Simulation summary

| crystal | space group | system | theory | remark | magnetic moment [μB/atom] | experiment |
|---|---|---|---|---|---|---|
| MnIr2 | Cmmm | +3.6% uniaxial strain along [010], other dimensions held | LDA (VWN) | - | 0.8 | - |
| TaRuPt4 | F-43m | - | GGA-PBEsol | doubtful | 0.2 | - |
| NiCo<sub>2</sub>Cd<sub>3</sub> | P4/mmm, tetragonal | on the lattice of NiCo2Al3 | GGA-PBEsol | - | 0.1 | - |
| YCoSi | P4/nmm, tetragonal | - | r2SCAN+SOC | - | 0.1 | - |
| FeCoGe4 | Cmmm, No. 65 | - | OFR2 | - | 0.2 | - |
| NbMoSeTe<sub>3</sub> | P3m1, trigonal | -1.5% biaxial strain in the (0001) plane | optB86b-vdW | doubtful: a missing or small moment may come from starting with too little spin, or none | 0.0 | - |
| L12 MnZn<sub>3</sub> | Pm-3m, cubic | - | r2SCAN+rVV10 | not the ground state | 0.8 | - |
| WFe<sub>4</sub> | Fmmm, orthorhombic | - | r2SCAN+rVV10 | - | 1.8 | - |
| MnPdPt<sub>2</sub>O<sub>6</sub> | Cmmm, orthorhombic | - | r²SCAN | not the ground state | 0.5 | - |
| Cu<sub>2</sub>MnSnS<sub>4</sub> | I-4, tetragonal | on the lattice of Cu2MgSnS4 | HISS | - | 0.6 | unstrained Cu2MnSnS4 (I-42m): saturation moment per atom = 0.5875 μB (in a saturating field, 1.4 K, vibrating-sample magnetometry) |
| Ba2LaRuO6 | P-1 | -0.5% biaxial strain in the (100) plane | r²SCAN | not the ground state | 0.3 | - |
| TiVMo<sub>2</sub>O<sub>6</sub> | R3, rhombohedral | +2.4% biaxial strain in the (0001) plane | r²SCAN | doubtful: the cells may be in different spin or electronic states, so their differences needn't come from the stated change | 0.5 | - |